Simulation summary

We ran LDA on PtPd5As (P4/mmm) and found that its DOS within ~0.2 eV of EF is 0.741 states/eV per atom.

When Cd5ZnSSe5 (P3m1) is calculated with PBE0, the lowest photon energy hν with α ≥ 10 μm⁻¹ is 3.572 eV, the reflectance at 589 nm is 18.23 %, the index of refraction at 589 nm is 2.490, the 589 nm extinction coefficient is 0.002, the index of refraction at 193 nm is 2.438 and the 193 nm extinction coefficient is 1.630.

When In₄SrBaO₈ (No. 6) (under 8 GPa) is calculated with GLLB-SC, the calculated direct band gap is 4.722 eV.

We ran HSEsol on PbZn₂Y₂ (No. 127) and found that its calculated Eg is 0.00 eV.

We ran r2SCAN on Cd₃Se₂Te (No. 10) and found that its average nearest-neighbor distance at the 6-coordinate Cd site is 2.923 Å.

When In₂NiIrMg₄ (No. 187) is calculated with PBEsol, the volume per atom is 18.7 Å³/atom.

We ran r2SCAN on Cu₂SiSe₃ (No. 9) and found that its average electron effective mass is 0.12 m_e.

In experiments on TiBaO3 (P4mm), the smallest direct gap is 3.13 eV (tetragonal, single crystal, 298 K, from k^2 extrapolation, optical absorption edge). When tetragonal TiBaO₃ is calculated with rev-vdW-DF2, the calculated direct band gap is 2.237 eV.

When Ta₂MgS₄ (No. 44) (under 8 GPa) is calculated with TPSSh, the calculated Eg is 0.61 eV.

When Pb₂SrBa₃O₆ (No. 164) is calculated with EV93, the average electron effective mass is 0.61 m_e.

When SrBaO₂ (No. 164) is calculated with PBEsol, the ΔHf is -2.65 eV per atom.

When NbTiVS₆ (No. 8) is calculated with rev-vdW-DF2, the calculated Eg is 0.00 eV.

We ran HISS+SOC on CdCuPdLa (No. 160) and found that its volume per atom is 22.0 Å³/atom.

When AlSc₂YN₄ (No. 12) (+2% biaxial strain parallel to (010)) is calculated with r2SCAN, the unit-cell parameter a is 10.79 Å, the lattice parameter b is 3.159 Å, the unit-cell edge length c is 5.688 Å, the crystallographic density Dx is 4.547 g cm⁻³, the mean distance to the closest neighbouring atom is 2.202 Å and the minimum distance from Sc to its nearest neighbors is 2.188 Å.

When ZnRhTe (F-43m) (+2.4% biaxial strain in the (110) plane) is calculated with LAK (remark: doubtful: the differences between the cells may be largely numerical noise or rounding), the DOS within ~0.2 eV of EF is 0.428 states/eV per atom.

We ran rev-vdW-DF2 on ThOI₂ (No. 160) and found that its elastic modulus C33 is 34.51 GPa, its elastic modulus C44 is 7.52 GPa and its Poisson's ratio from the Hill-averaged bulk and shear moduli is 0.293.

Measurements on unstrained Lu2Si2O7 (C2/m) find an optical gap of 7.15 eV (10 K, exciton peak in synchrotron VUV luminescence excitation). We ran DD-RSH-CAM+SOC on thortveitite-type Lu₂Si₂O₇ ([001], [010] shear strain component = +2.25%) and found that its calculated direct band gap is 8.661 eV.

When Nb6AlSn (Pm-3) is calculated with PBEsol, the volume per atom is 17.5 Å³/atom.

We ran r2SCAN on Ca3PbSe4 (P4/mmm) and found that its hole effective mass mh* harmonically averaged over directions is 0.187 m_e, its GH is 32.99 GPa, its E_Hill is 81.68 GPa, its elastic modulus C11 is 94.92 GPa and its elastic modulus C12 is 42.71 GPa.

When Al₃Ga₃P₄Sb₂ (No. 156) is calculated with HSE06, the B0 is 73 GPa.

We ran SevenNet-0 (machine-learned potential) on SnNiLaSi (No. 63) (remark: without LO-TO splitting) and found that its highest Γ-point phonon frequency is 317 cm⁻¹.

We ran PBEsol on ScTe (No. 194) (+1% biaxial strain parallel to (0001)) and found that its DOS within ~0.2 eV of EF is 0.551 states/eV per atom, its E_strained − E_unstrained is 1.164 meV atom⁻¹ and its average of the two in-plane principal stresses (tension taken as positive) is 0.787 GPa.

We ran r2SCAN+rVV10 on C₄H₈N₂S₂ (No. 15) and found that its unit-cell parameter a is 12.02 Å, its lattice parameter b is 4.758 Å, its unit-cell edge length c is 10.54 Å, its crystallographic density Dx is 1.667 g cm⁻³, its mean distance to the closest neighbouring atom is 1.224 Å and its angle between the a and c axes of the conventional cell is 101.4 degrees.

When WSi₈ (No. 139) is calculated with SG4, the ΔHf is 0.14 eV per atom.